DFT results

* monoclinic Cu$_{2}$HgSiSeS$_{2}$Te (No. 8), -1.5% strain along [100], no Poisson relaxation: SevenNet-l3i5 (machine-learned potential) lowest optical phonon frequency at Γ (imaginary shown as negative) 20.98 1/cm
* cubic Ta-Mo-Pd compound Ta$_{2}$MoPd (No. 225): PET-OMat-S (machine-learned potential) G$_{Hill}$ 50.90 GPa, Young's modulus E in the Hill approximation 141.1 GPa, single-crystal elastic constant C11 239.9 GPa, single-crystal elastic constant C12 189.9 GPa, single-crystal elastic constant C44 81.59 GPa, Poisson's ratio (Hill) 0.386
* BaAuO2 (P63/mmc), +3.38% shear strain between [0001] and [11-20]: MVS DOS within ~0.2 eV of E$_{F}$ 1.575 states/eV per atom
* tetragonal InAl$_{2}$PAs$_{2}$ (No. 119): PBEsol volume per atom 23.6 Å^3/atom
* hexagonal LiI (lithium iodide) (No. 186): HSE06 calculated minimum vertical band gap 5.404 eV; vs measured: LiI (P63mc): optical gap = 6.12 eV (film, exciton spectrum)
* monoclinic ordered Sr$_{0.5}$Ca$_{1.5}$SnO$_{4}$ (No. 6): r²SCAN+rVV10 formation energy -2.77 eV/atom
* tetragonal Zn-Co-Al compound ZnCo$_{3}$Al$_{2}$ (No. 123), same cell size and shape as MgCo$_{3}$Al$_{2}$: PBEsol electron-phonon resistivity at 300 K 6.1 uOhm cm
* tetragonal Ca$_{2}$SrHf$_{2}$O$_{7}$ (calcium strontium hafnium oxide) (No. 139): r2SCAN unit cell dimension a 4.091 Å, lattice constant c 20.17 Å, ρ$_{calc}$ 6.265 g/cm³, average nearest-neighbor distance ⟨d$_{NN}$⟩ 2.138 Å
* monoclinic Cs$_{2}$TlInBr$_{4}$ (cesium thallium indium bromide) (No. 10): DD-r²SCANH calculated energy gap 4.67 eV
* rhombohedral Hf-Nb-Mo compound HfNbMo$_{3}$ (No. 160): PBEsol single-crystal elastic constant C33 282.4 GPa, single-crystal elastic constant C44 111.3 GPa, directionally averaged bare plasma frequency 6.010 eV, unscreened plasma energy in the basal plane 6.176 eV, Drude ħω_p (c-axis component) 5.665 eV, mean ρ$_{0}$ × λ over crystal directions 8.400 10⁻¹⁶ Ω m²
* Ga2Al2N3As (P3m1), +3% biaxial strain in the (0001) plane: HSE06 volume per atom 13.8 Å^3/atom
* trigonal Sr$_{2}$TeI$_{2}$ (No. 164): rVV10 calculated energy gap 2.54 eV